* AlAsInP (11-20) surface (#160), 6.1 Å thick film: LDA ionisation energy 5.48 eV
* CoFe (Pm-3m), (110) surface, 11.7 Å film: PET-OMat-S (machine-learned potential) γ_surf 2.31 J/m2
* SnSiO4 (C2221): PBE electron effective mass m* 0.57 m_0
* Bi4S3Te3, 2D slab: PBE formation enthalpy -0.25 eV atom⁻¹
* fcc La (Fm-3m), (001) surface, 15.4 Å film: PBEsol electron work function 2.87 eV; vs expt.: La (P63/mmc): work function = 3.5 eV (photoelectric measurement)
* NbWAl6 (Cmmm), neutral Al-on-Nb antisite, 32-atom cell: LDA DOS near EF (about ±0.4 eV) 0.366 states/eV per atom
* HZO (110) surface (#88), 3.6 Å thick film: PBEsol ionisation energy 6.14 eV
* Nb2Pt2SSe7 (#6): PBE+D3(BJ) volume 20.3 Å³ per atom
* hcp cadmium (0001) surface (#194), 15.9 Å thick film: PBE electron work function 3.85 eV; vs expt.: Cd (P63/mmc): work function = 4.22 eV (polycrystal or average over low-index faces)
* Au (Fm-3m): BLYP (remark: doubtful: the k-mesh, or the interpolation on it, may be too coarse) DOS near EF (about ±0.4 eV) 0.260 states/eV per atom
* S5SeTiZr (#6), 2D slab, layer number N = 1: vdW-DF-cx (remark: doubtful) ionisation energy 5.79 eV
* AlInO3 (001) surface (#12), 17.6 Å thick film: PBE calculated bandgap energy 0.98 eV
* MnP-type platinum silicide, Ag atom occupying a Pt lattice site, with 6.25% silver: PBE DOS near EF (about ±0.4 eV) 0.270 states/eV per atom
* tantala (010) surface (#59), 19.5 Å thick film: HSE06@PBE calculated bandgap energy 2.79 eV; vs expt.: bulk Ta2O5 (phase not stated): band gap = 4.0 eV (approximate)
* WVSe2Te2 (P-6m2), As substituting for Te, 1 in 8: MACE-MPA-0 (machine-learned potential) (remark: doubtful: it includes the strain energy of another functional's geometry) ΔE_sub 0.20 eV
* RbBiO2 (C2/c), (001) surface, 7.6 Å film: r2SCAN+D3(BJ) calculated bandgap energy 2.27 eV
* fluorite CdF2 (Fm-3m), (111) surface, 19.0 Å film: PBE ionisation energy 8.26 eV; vs expt.: CdF2 (Fm-3m): ionisation energy = 11.7 eV (photoemission threshold, UPS)
* indium arsenide, (001)-oriented film, ≈14 Å thick, As → P substitution at the outermost As sites: PBE DOS near EF (about ±0.2 eV) 0.653 states/eV per atom
* CdSTe2Zn2 (#8): r2SCAN unit cell dimension a 14.12 Å, b 4.232 Å, c lattice constant 6.001 Å
* AlCTa2 (#166): PET-OMat-S (machine-learned potential) formation enthalpy -0.46 eV atom⁻¹
* CsH2K (#166), Ba atom occupying a Cs lattice site, 1/7 substitution: r2SCAN calculated largest spacing between adjacent energy levels near the Fermi level 2.695 eV, calculated HOMO-LUMO gap 0.000 eV
* InGa3As4 (P3m1): r2SCAN volume 24.2 Å³ per atom
* C2NbTi (11-20) surface (#166), 9.3 Å thick film: r2SCAN electron work function 3.80 eV
* CrS2Se2W (#156), As atom occupying a S lattice site (next to 3 Cr), 1/8 substitution: rev-vdW-DF2 unit cell dimension a 3.197 Å, c lattice constant 12.44 Å, mean dopant-site bond length (CN = 3) 2.445 Å, atomic volume change ΔΩ/Ω0 -0.095 %